Computed values

TiSi5Mo2Ru4 [I4/mmm] by r2SCAN+SOC => calculated band gap 0.00 eV
rhombohedral LaFAt2 [#160] by HISS => calculated band gap 3.36 eV
SrAg2S2 [I41/amd], +1% uniaxial strain along [110] by M08-SO => calculated band gap 4.82 eV
triclinic ordered Cu2ZnGeSe2.5S1.5 [#1] by AM05 => calculated band gap 0.22 eV
NaCaSb [F-43m] by LDA (VWN) => calculated band gap 1.62 eV
trigonal HfP2O6F2 [#164] by HSE06+D3 => calculated band gap 6.74 eV
orthorhombic RhZr [#62], lattice parameters set to ZrAl values by LDA (VWN) => calculated band gap 0.00 eV [experiment: unstrained RhZr (phase not stated): band gap = 0 eV (a metal, no gap)]
tetragonal NiRu2W [#123], +1% strain applied along the [001] axis by HSE06 => calculated band gap 0.00 eV
tetragonal IrRuSrAs2 [#119], lattice parameters set to BaRuIrAs2 values by HSE06 => calculated band gap 0.00 eV
InAl3N2As2 [P3m1] by HSE12 => calculated band gap 0.00 eV
cubic IrTaSi [#216], -4.5% axial strain along [111] at fixed cross-section by HSE06 => calculated band gap 1.30 eV
rock-salt scandium nitride, +3% equibiaxial strain in (110) by GGA-PBEsol => calculated band gap 0.00 eV [experiment: unstrained ScN (Fm-3m): band gap = 0.9 eV]
trigonal Zr2HfBa3O9 [#164], +1.12% [0001]/[11-20] shear strain by GGA-PBEsol => calculated band gap 3.25 eV
trigonal AlIn5Sb3As3 [#156] by rev-vdW-DF2 => calculated band gap 0.00 eV
monoclinic hafnium diselenide [#14] by HSE06 => calculated band gap 1.25 eV [experiment: HfSe2 (P-3m1): band gap = 1.31 eV (20 K, transmittance and thermoreflectance)]
rhombohedral gallium(II) sulfide [#166] by LDA+SOC => calculated band gap 1.38 eV [experiment: GaS (3-layer polytype, R-3m): band gap = 2.55 eV (film, room-temperature photoluminescence)]
NiSnF6 [R-3], -1% uniaxial strain along [0001] by GGA-PBEsol => calculated band gap 1.24 eV
CaZn2Si2 [P63/mmc] by r²SCAN => calculated band gap 0.00 eV
tetragonal AgPdSr2N [#123] by mBEEF => calculated band gap 0.00 eV
monoclinic AlCuSTe [#9], +3% equibiaxial strain in (001) by GW (G0W0 from r2SCAN) => calculated band gap 2.07 eV
monoclinic La4O2TeS3 [#8] by HSE06 => calculated band gap 1.66 eV
tetragonal CuPt [#129], lattice parameters set to PtAu values by HSE06 => calculated band gap 0.00 eV
monoclinic InScAlN3 [#10] by AM05 => calculated band gap 1.28 eV
trigonal ordered Cd0.5Hg0.25Zn0.25Se [#156], lattice parameters set to Cd2HgZnS4 values by DD-RSH-CAM => calculated band gap 1.76 eV
AgAlO2 [P63/mmc] by WC => calculated band gap 1.48 eV [experiment: AgAlO2 (Pna21): band gap = 2.83 eV]
tetragonal ordered Hg0.5Zn0.5Se [#115], P = 6 GPa by GGA-PBEsol (remark: doubtful: the gap is so narrow that the bands may be crossed or inverted) => calculated band gap 0.08 eV
cubic Zn2IrTi [#216] by r²SCAN => calculated band gap 0.00 eV
rhombohedral NbSc2KO6 [#146], lattice parameters set to KLu2NbO6 values by HSE06 => calculated band gap 5.02 eV
monoclinic tin ditelluride [#14] by HSEsol+SOC => calculated band gap 0.51 eV
orthorhombic CuTi3 [#71] by HSE06 (remark: doubtful: it relaxed to a cell whose proportions differ from the given one's by over 8%) => calculated band gap 0.00 eV
InSn [P4/mmm] by AM05 => calculated band gap 0.00 eV [experiment: InSn (phase not stated): band gap = 0 eV (a metal, no gap)]
Nb2Mo3 [Fmmm] by r²SCAN => calculated band gap 0.00 eV